{"compound": "ZrTiW4", "space_group": "F-43m", "method": "PET-OMAD-S (machine-learned potential)", "formation energy per atom [eV atom⁻¹]": -0.04}
{"compound": "tetragonal ordered CsNaSe0.5Te0.5", "space_group": "P4mm", "method": "GGA-PBEsol", "formation energy per atom [eV atom⁻¹]": -1.06}
{"compound": "monoclinic Tl2BaSn2Te4", "space_group": "C2/m", "method": "HSE", "formation energy per atom [eV atom⁻¹]": -0.65}
{"compound": "tetragonal TaNbSn", "space_group": "I4mm", "method": "r²SCAN", "in-plane ρλ product [10⁻¹⁶ Ω m²]": 19.28, "out-of-plane (c-axis) ρλ product [10⁻¹⁶ Ω m²]": 15.72}
{"compound": "hexagonal AsSeBr", "space_group": "P63mc", "method": "rev-vdW-DF2", "electron effective mass [mₑ]": 0.40}
{"compound": "orthorhombic Zr3Pt3GeSi2", "space_group": "Imm2", "method": "r²SCAN", "atomic volume [Å^3/atom]": 19.2}
{"compound": "tetragonal RhNi2Co3", "space_group": "P4/mmm", "method": "GGA-PBEsol", "atomic volume [Å^3/atom]": 11.1}
{"compound": "Ge5S4Se", "space_group": "I4/mmm", "method": "r²SCAN", "atomic volume [Å^3/atom]": 20.4}
{"compound": "rhombohedral GeHgSe2", "space_group": "R3m", "system": "on the lattice of SnHgSe2", "method": "r²SCAN+rVV10", "lowest Γ-point phonon frequency excluding acoustic modes (imaginary reported as negative) [1/cm]": 27.40}
{"compound": "monoclinic ordered Zn0.5Cd0.5S0.5Se0.5", "space_group": "Cm", "system": "at 1.5 GPa", "method": "r²SCAN0", "computed minimum direct band gap [eV]": 3.148, "measured": "Zn0.5Cd0.5S0.5Se0.5 (wurtzite, P63mc): band gap = 2.43 eV (film, 300 K, optical transmission)"}
{"compound": "tetragonal SrNiGe3", "space_group": "I4mm", "method": "HSE", "near-Fermi-level density of states (DOS, window half-width ≈ 0.2 eV) [states/eV per atom]": 0.267}
{"compound": "monoclinic ordered Na0.5Li0.5CaAs0.5P0.5", "space_group": "Pm", "system": "2 + 2 superlattice", "method": "r²SCAN", "mean nearest-neighbour (NN) distance of sodium for a coordination number of 4 [Å]": 2.949, "mean nearest-neighbour (NN) distance of lithium for a coordination number of 4 [Å]": 2.860}